DFT results

crystal  space group  system  experiment  theory  remark  result
theta-manganese mononitride  I4/mmm  vanadium incorporated on the Mn sublattice, 1 in every 16 substituted  -  HISS  -  density of states within about 0.4 eV of the Fermi level 0.168 states/eV per atom; spin polarisation near the Fermi level 18.07 %; largest spin moment on one atom 3.966 μB
Ba4Ti3O10  Fmm2  H incorporated on the O sublattice (site 2 of 4), 1 in every 20 substituted  -  DFT-PBEsol  doubtful  net spin moment of the cell 0.269 μB; largest spin moment on one atom 0.049 μB
Ba2PdO3  Immm  -  a = 3.836, b = 4.08, c = 13.335 Å (diffraction, on the paper's own axes)  DFT-r2SCAN  -  lattice constant a 3.844 Å; lattice constant b 4.104 Å; lattice constant c 13.31 Å; density 6.784 g/cm³; mean distance to the nearest neighbour 2.257 Å; mean distance from Ba to its 7 nearest neighbours 2.768 Å
AuAg3  Pnma  Ga substituting for Au, 1 in 8  -  DFT-PBEsol  -  density of states within about 0.4 eV of the Fermi level 0.268 states/eV per atom
HfZrSeTe3  Cm  sheet, 1 layer  -  DFT (LDA)  doubtful  work function 5.05 eV
Zr6InAl  Pm-3  -  -  rMS-RPBEl  -  density of states within about 0.4 eV of the Fermi level 1.113 states/eV per atom
Hf2Ni2Sn  P42/mnm  -  -  DFT-PBEsol  -  density of states within about 0.4 eV of the Fermi level 0.470 states/eV per atom
MnNiCu2  I-4m2  neutral antisite Cu on the Ni sublattice, 32-atom supercell  -  DFT-PBEsol  -  density of states within about 0.4 eV of the Fermi level 0.465 states/eV per atom; spin polarisation near the Fermi level -4.78 %; net spin moment of the cell 31.7 μB; largest spin moment on one atom 3.386 μB
Ba4SbS2  P21/m  neutral H interstitial defect, 28-atom supercell  -  DFT-PBEsol  -  density of states within about 0.4 eV of the Fermi level 0.480 states/eV per atom
Sc5Ru4Au  P4/mmm  (110) surface, 4.5 Å film  -  DFT (LDA)  -  work function 3.07 eV
Ti2Sn6S2AsSe13  Cm  -  -  HISS  -  density of states within about 0.4 eV of the Fermi level 0.110 states/eV per atom
Pd5SnGe  P4/mmm  neutral Sn vacancy, 28-atom cell  -  DFT-HSE06  -  density of states within about 0.4 eV of the Fermi level 0.246 states/eV per atom